Computed values

Ni3Pd3Cd2 [P-6m2], 1 + 1 superlattice by hybrid DFT (HSE06) => computed band-gap energy 0.00 eV
CoMoTaTi [Imm2, no. 44] by DFT (r2SCAN) => magnetic moment per atom 0.35 Bohr magnetons per atom
Cu2Pt2IrCo [C2/m, no. 12], superlattice, 1/1 stacking by DFT (PBEsol) => density of electronic states g(E) within roughly 0.4 eV on either side of the Fermi level 1.032 states/eV per atom, spin polarization around the Fermi energy -39.57 %, largest local spin magnetic moment μ_spin 1.844 Bohr magnetons
AlInNSb [P-4m2, no. 115] by PET-OMat-S (machine-learned potential) => highest zone-center phonon frequency of the computed cell 771.0 cm⁻¹
Pt6SnPb [Fm-3m], 1 + 1 superlattice by DFT (r2SCAN) => volume per atom 16.8 Å3/atom
wurtzite gallium(III) nitride [P63mc, no. 186] by r2SCAN+D4 => CBM effective mass 0.18 m₀; vs experiment: electron mass = 0.22 m_e (300 K, experimental literature value)
In6ZrHf [I4mm, no. 107], superlattice, 1/1 stacking by DFT (PBEsol) => density of electronic states g(E) within roughly 0.4 eV on either side of the Fermi level 0.307 states/eV per atom
TaCdZnN3 [Cm, no. 8], superlattice, 1/1 stacking by DFT (r2SCAN) => mean interatomic distance between zinc and its 4 nearest neighbouring atoms 2.091 angstrom, mean interatomic distance between cadmium and its 4 nearest neighbouring atoms 2.245 angstrom
Pd6TiHf [P4/mmm, no. 123], superlattice, 1/1 stacking by HSEsol => computed band-gap energy 0.00 eV
RhPtV10 [Pmma, no. 51], superlattice, 2/2 stacking by DFT (r2SCAN) => enthalpy of formation -0.30 eV atom⁻¹
AlB2-type NbB2 [P6/mmm] by mTASK => computed band-gap energy 0.00 eV; vs experiment: band gap = 0 eV (AlB2 type, a metal, no gap)
MoReB2 [I-4m2, no. 119], superlattice, 1/1 stacking by DFT (r2SCAN) => volume per atom 10.1 Å3/atom